r2SCAN gives GeLaOZn (P4/nmm, #129) an atomic volume of 19.1 Å³/atom.
r2SCAN predicts that CdPd2Pt (P4/mmm, #123) has an atomic volume of 15.9 Å³/atom.
vdW-DF-cx predicts that InS2Ta (P63/mmc, #194) has an atomic volume of 20.5 Å³/atom.
r2SCAN predicts that ZrNbGe (I4/mmm) has an atomic volume of 18.6 Å³/atom.
r²SCAN+rVV10 predicts that Br5Ga2I2K (P1, #1) has an atomic volume of 35.1 Å³/atom.
r2SCAN gives GeLi2MgS4 (P-42m, #111) an atomic volume of 26.9 Å³/atom.
r2SCAN gives CaCs2H4 (I4/mmm, #139) an atomic volume of 23.5 Å³/atom.
HSE06+D3 gives AsBaHZn (P-3m1, #164) an atomic volume of 19.8 Å³/atom.
r2SCAN predicts that Hf3NiTe2Zr3 (I4mm, #107) has an atomic volume of 23.0 Å³/atom.
HSE06 predicts that Y3InSb4O16 (P2) has an atomic volume of 13.0 Å³/atom.
r2SCAN predicts that β-magnesium silver antimonide has an atomic volume of 22.2 Å³/atom. In experiments on MgAgSb (I-4c2), the volume is 22.27 Å³/atom (diffraction).
r2SCAN gives BaAc2CdO5 (I4/mcm) an atomic volume of 17.6 Å³/atom.
r2SCAN gives RuCuBe2 (P4/mmm) an atomic volume of 10.1 Å³/atom.
r2SCAN gives RbKPdP2 (Cmcm) an atomic volume of 27.1 Å³/atom.
r²SCAN+D4 gives As2SO6 (C2) an atomic volume of 14.1 Å³/atom. Experiment gives As2SO6 (P21212) a volume of 14.12 Å³/atom (diffraction).
r²SCAN+rVV10 gives AlPS4 (aluminium thiophosphate) (I222, #23) an atomic volume of 24.3 Å³/atom. Measurements on AlPS4 (P222) find a volume of 23.99 Å³/atom (diffraction).